First-principles data

| Compound | Space group | System | Functional | Remark | Result | measured |
|---|---|---|---|---|---|---|
| cubic RhPtSi | F-43m | - | SCAN | - | average volume per atom 14.4 Å³ per atom | - |
| monoclinic ordered InAs0.25P0.75 | Cm | - | SevenNet-0 (machine-learned potential) | - | G_VRH 25.63 GPa; Hill Young's modulus EH 66.35 GPa; Poisson's ratio νH in the Hill approximation 0.294; empirically estimated Vickers hardness 3.870 GPa; longitudinal sound velocity vl (polycrystalline) 4.271 km s⁻¹; shear sound speed (polycrystalline) 2.305 km s⁻¹ | - |
| tetragonal YTaO4 (yttrium tantalate) | I-4m2 | in the unit cell of ScTaO4 | PBEsol | - | computed E_gap 2.67 eV | unstrained YTaO4 (phase not stated): optical gap = 5.1 eV (absorbance spectrum) |
| tetragonal AlAgMg2Se4 | I-42m | +2.4% (001) biaxial strain | r2SCAN | - | average volume per atom 25.7 Å³ per atom | - |
| tetragonal AgNi3Co2 | P4/mmm | - | LDA | - | magnetic moment per atom 0.91 μB/atom | - |
| cubic SnAu3NaTe4 | P-43m | - | HSE06 | - | computed E_gap 0.00 eV | - |
| tetragonal Sc2SrS4 | I422 | - | PBEsol | - | average volume per atom 24.9 Å³ per atom | Sc2SrS4 (Pnma): volume = 21.44 Å³/atom (diffraction) |
| rhombohedral Zn3BeS3Se | R3m | - | PBEsol | - | harmonic mean of the directional hole effective masses 0.437 m0; G_VRH 38.22 GPa; Hill Young's modulus EH 98.73 GPa; C11 137.7 GPa; C12 52.84 GPa | - |
| monoclinic Sr2SiS4 | P21/m | - | PBEsol | without LO-TO splitting | highest Γ-point phonon frequency 538 1/cm | - |
| orthorhombic RhMn2B2 | Cmmm | - | r2SCAN+rVV10 | - | average volume per atom 9.9 Å³ per atom | - |
| orthorhombic ZnV5 | Cmmm | - | HSE06 | - | computed E_gap 0.00 eV | - |
| tetragonal BiNa2KO4 | I-42m | - | HSE06 | - | formation energy -1.31 eV/atom | - |